Computed values

Calculations on Cu2O (space group Pn-3m) with GGA-PBEsol yield a calculated E_gap of 0.6 eV. When Cu2O (Pn-3m) is measured, the band gap is 2.17 eV (0 K).
With evGW@r²SCAN, we obtain for RbPtO6I (space group P312) a calculated E_gap of 5.1 eV.
Calculations on L12 NbCo3 (space group Pm-3m) with HSE yield a calculated E_gap of 0.0 eV.
With HISS, we obtain for RhCu2 (space group P-3m1) a calculated E_gap of 0.0 eV.
Calculations on ZrVCu2Ge4 (space group P4mm) with HSE yield a calculated E_gap of 0.0 eV.
With rVV10, we obtain for coloradoite (HgTe) (-2.4% biaxial strain in the (001) plane) a calculated E_gap of 0.0 eV. In the lab, unstrained HgTe (F-43m) shows a band gap of 0 eV (a semimetal, at an unstated temperature).
Calculations on Ga2SiSe (space group I-42d) (-0.5% biaxial strain in the (100) plane) with r²SCAN yield a calculated E_gap of 1.4 eV.
Calculations on Mg3Ca (space group Fm-3m) (on the lattice of Mg3La) with HSE yield a calculated E_gap of 0.0 eV.
Calculations on ScInN2 (space group P4/nmm) with HSE yield a calculated E_gap of 1.5 eV.
Calculations on BaCd2 (space group Fd-3m) (on the lattice of BaIn2) with HISS yield a calculated E_gap of 0.0 eV.
With r²SCANh, we obtain for BaCaF4 (space group I41/amd) a calculated E_gap of 8.4 eV.
With GGA-PBEsol, we obtain for Au5InP (space group P4/mmm) a calculated E_gap of 0.0 eV.